At the DFT-HSE06 level, ZnMgTeS (R3m, No. 160) shows a theoretical band gap of 2.4 eV. According to DFT-r2SCAN, SrVO6P (P21/c, No. 14) has a theoretical band gap of 2.8 eV. According to DFT-HSE06, InS (P63/mmc, No. 194) has a theoretical band gap of 1.7 eV. As measured, InS (Pnnm) has a band gap of 1.9 eV (single crystal, 300 K, optical measurements). At the DFT-HSE06 level, Bi2S3O12 (R-3, No. 148) shows a theoretical band gap of 6.0 eV. According to DFT-HSE06, CaPbTe2 (R-3m) has a theoretical band gap of 2.0 eV. At the DFT-r2SCAN level, Pt5Ag (P-3m1) shows a theoretical band gap of 0.0 eV. According to DFT-HSE06, Ba3NF3 (P21/m) has a theoretical band gap of 2.3 eV. At the DFT-HSE06 level, delta-SrSiO3 shows a theoretical band gap of 6.4 eV.